First-principles data

A sheet of ZrSn2PtSe8 (+2.25% biaxial strain in its plane) was studied in PBE, where its calculated smallest direct gap equals 0.387 eV.

Within PBEsol, tetragonal Ba2MnVO6 (space group P4/mmm, #123) is found to have a density of states within about 0.2 eV of the Fermi level of 0.207 states/eV per atom, a spin polarisation near the Fermi level of -19.93 %, a shear modulus (Hill average) of 111.8 GPa, a Young's modulus (Hill average) of 274.5 GPa, an elastic constant C11 of 290.2 GPa and an elastic constant C12 of 107.5 GPa.

Within r2SCAN+D3(BJ), K2Te (space group Fm-3m) (+2.25% shear strain between [001] and [110]) is found to have a mean electron mass of 0.31 electron masses.

When unstrained GeS (Pnma) is measured, the band gap is 1.65 eV. orthorhombic GeS (space group Pnma) (+1% uniaxial strain along [001]) was studied in GLLB-SC, where its calculated band gap equals 1.9 eV.

Within PET-OMAD-S (machine-learned potential), tetragonal V2MoS6 (space group P42/mnm, #136) (P = 15 GPa) is found to have a volume of 15 Å³ per atom.

WReO6 (space group Pmma) (+3% uniaxial strain along [100]) was studied in PBEsol, where its density of states within about 0.4 eV of the Fermi level equals 0.137 states/eV per atom and its uniaxial stress, positive in tension equals 7.069 GPa.

In experiments on unstrained Li3PO4 (γ, Pnma), the band gap is 8.0 eV (single crystal). Within TPSS, β-Li3PO4 ((100) plane strained biaxially by -0.75%) is found to have a calculated band gap of 6.2 eV.

In the lab, Cd (P63/mmc) shows a band gap of 0 eV (a metal, no gap). Cd (space group Im-3m) was studied in vdW-DF-cx, where its calculated band gap equals 0.0 eV.

In2PAs (space group P-4m2) (+0.8% biaxial strain in the (110) plane) was studied in PBE0, where its calculated smallest direct gap equals 1.339 eV.

Within revPBE, monoclinic PdNi3Ag2Sn2 (space group Pm, #6) ((010) in-plane biaxial strain of +1.5%, no out-of-plane cell relaxation) is found to have a density of states within about 0.2 eV of the Fermi level of 0.648 states/eV per atom, an energy relative to the unstrained cell of 5.236 meV/atom and a mean in-plane stress, positive in tension of 3.207 GPa.

trigonal GeSi3C3Sn (space group P3m1, #156) ((0001) plane strained biaxially by -1.5%) was studied in PBEsol, where its lattice constant a equals 3.302 Å, its lattice constant c equals 11.49 Å, its density equals 4.768 g/cm³, its mean distance to the nearest neighbour equals 1.954 Å, its shortest distance from Si to its first shell of neighbours equals 1.866 Å and its longest distance from Si to its first shell of neighbours equals 1.993 Å.

Experiment gives MgRh6P4 (P-6m2) a = 7.029, c = 3.519 Å (diffraction). hexagonal MgRh6P4 (space group P-6m2, #187) was studied in PBEsol, where its lattice constant a equals 6.991 Å, its lattice constant c equals 3.516 Å, its density equals 8.543 g/cm³ and its mean distance to the nearest neighbour equals 2.404 Å.

trigonal Ta2GeSn (space group P3m1, #156) was studied in WC, where its density of states within about 0.2 eV of the Fermi level equals 1.326 states/eV per atom and its mean Fermi velocity equals 3.164 10⁵ m/s.

tetragonal Ca2In3As3 (space group P4mm, #99) (under uniaxial strain of -0.5% in the [110] direction) was studied in PBEsol, where its mean transverse strain equals 0.158 %.

Within PBEsol+D3, Mg3Cu3Bi4 (space group P-43m) is found to have a density of states within about 0.2 eV of the Fermi level of 0.441 states/eV per atom.

Within r2SCAN, Li2GeMoO6 (space group R-3) is found to have a lattice constant a of 5.008 Å, a lattice constant c of 13.08 Å, a density of 4.881 g/cm³, a mean distance to the nearest neighbour of 1.904 Å, a shortest distance from Mo to its first shell of neighbours of 1.911 Å and a longest distance from Mo to its first shell of neighbours of 1.911 Å.